Calculated properties

* InAl₄As₂Sb₃ [Cm], -1% uniaxial strain along [010]: CAM-B3LYP theoretical smallest valence-to-conduction band gap at the same k-point 4.335 eV
* ScInAlN₃ [P-3m1]: MS0 theoretical smallest valence-to-conduction band gap at the same k-point 1.920 eV
* RuIn₃ [P4₂/mnm]: HSE06 theoretical smallest valence-to-conduction band gap at the same k-point 1.090 eV
* Sr2SiO4 [I4/mmm]: HSE06 theoretical smallest valence-to-conduction band gap at the same k-point 6.272 eV
* Ra₃SrO₄ [Cmmm]: HISS+SOC theoretical smallest valence-to-conduction band gap at the same k-point 3.248 eV
* Cd₂Sn₂S₃Se [Cm]: HISS theoretical smallest valence-to-conduction band gap at the same k-point 2.371 eV, harmonic average of the effective mass of holes over crystal directions 0.867 m_e
* rutile GeO₂ [P4₂/mnm], -2% uniaxial strain along [001]: HSE06 theoretical smallest valence-to-conduction band gap at the same k-point 3.931 eV [experimental value: unstrained GeO2 (rutile, P42/mnm): band gap = 4.68 eV]
* half-Heusler NbIrSn, -1.6% biaxial strain in the (001) plane: DD-r2SCANH theoretical smallest valence-to-conduction band gap at the same k-point 1.444 eV
* ZnMoO₄ [P2₁/c], -1.5% biaxial strain in the (001) plane, other dimensions held: HISS theoretical smallest valence-to-conduction band gap at the same k-point 6.521 eV [experimental value: ZnMoO4 (P2/c): optical gap = 3.17 eV (at an unstated temperature, by optical absorption, on a powder of microcrystals)]
* half-Heusler HfPdSn [F-43m]: r2SCANh theoretical smallest valence-to-conduction band gap at the same k-point 1.999 eV
* CaC₂N₂Se₂ [C2/c], +2.4% uniaxial strain along [010]: r2SCAN0 theoretical smallest valence-to-conduction band gap at the same k-point 5.159 eV
* Li₂Na₂HfTe₄ [C222]: HISS theoretical smallest valence-to-conduction band gap at the same k-point 3.818 eV
* Pb₄Cd₂S₃Se₃ [C2/m], +2.25% uniaxial strain along [010], other dimensions held: HSE06 theoretical smallest valence-to-conduction band gap at the same k-point 1.117 eV, strain-induced change in total energy 3.837 meV per atom, applied uniaxial stress (σ > 0 for tension) 2.057 GPa
* SrMgS₂O₈ [R-3], +1.5% biaxial strain in the (0001) plane: LDA theoretical smallest valence-to-conduction band gap at the same k-point 5.941 eV
* BaMg₂Bi₂O₈ [R-3]: DD-RSH-CAM+SOC theoretical smallest valence-to-conduction band gap at the same k-point 3.805 eV
* MgZn₂O₃ [I-4m2], at 8 GPa: TM theoretical smallest valence-to-conduction band gap at the same k-point 1.463 eV [experimental value: MgZn2O3 (alloy, P63mc): band gap = 3.99 eV (film, optical transmission)]
* NaSbF₆ [R-3]: LDA theoretical smallest valence-to-conduction band gap at the same k-point 4.649 eV
* CsHO [Cmc2₁], -3% biaxial strain in the (001) plane: evGW0@r2SCAN theoretical smallest valence-to-conduction band gap at the same k-point 6.674 eV
* ZrAuAl [F-43m], +1% biaxial strain in the (001) plane: HSE12 theoretical smallest valence-to-conduction band gap at the same k-point 0.933 eV
* herzenbergite (SnS), -1.5% uniaxial strain along [010]: B3PW91 theoretical smallest valence-to-conduction band gap at the same k-point 2.270 eV [experimental value: unstrained SnS (alpha-SnS, orthorhombic Pnma): smallest direct gap = 1.3 eV (single crystal, 300 K, spectroscopic ellipsometry)]
* BaHfAs2O8 [C2/m]: LDA theoretical smallest valence-to-conduction band gap at the same k-point 4.052 eV
* Ba₂ZrGeO₆ [P4/mmm]: r2SCAN theoretical smallest valence-to-conduction band gap at the same k-point 2.588 eV
* La2ScAlO6 [R-3]: TPSSh theoretical smallest valence-to-conduction band gap at the same k-point 5.476 eV
* InGaS₂Se [Cmc2₁], -1.5% uniaxial strain along [010]: evGW@r2SCAN theoretical smallest valence-to-conduction band gap at the same k-point 2.881 eV
* HfSn₄S₆Se₄ [P3m1], +1.5% biaxial strain in the (0001) plane, other dimensions held: LDA theoretical smallest valence-to-conduction band gap at the same k-point 0.768 eV
* SiN₂ [Pa-3], -1% uniaxial strain along [111]: HSE06 theoretical smallest valence-to-conduction band gap at the same k-point 7.346 eV
* LaSeO₃Cl [P2₁/m]: HSE06 theoretical smallest valence-to-conduction band gap at the same k-point 6.374 eV
* CuAl3P2Se2 [P-4m2], +2% biaxial strain in the (001) plane, other dimensions held: HSE06 theoretical smallest valence-to-conduction band gap at the same k-point 1.966 eV
* MgZn4S5 [I-4]: HSE06 theoretical smallest valence-to-conduction band gap at the same k-point 3.589 eV
* rock-salt GaN [Fm-3m], -3% biaxial strain in the (111) plane: WC theoretical smallest valence-to-conduction band gap at the same k-point 3.302 eV [experimental value: unstrained GaN (P63mc): band gap = 3.42 eV (direct)]
* orthorhombic perovskite BaTiO₃, +3.38% shear strain between [100] and [001]: B3PW91 theoretical smallest valence-to-conduction band gap at the same k-point 4.598 eV [experimental value: unstrained BaTiO3 (tetragonal, P4mm): smallest direct gap = 3.05 eV (single crystal, 298 K, from k^2 extrapolation, optical absorption edge)]
* C₃S₂ [Cmce], at 0.5 GPa: HSE06+D3 theoretical smallest valence-to-conduction band gap at the same k-point 2.696 eV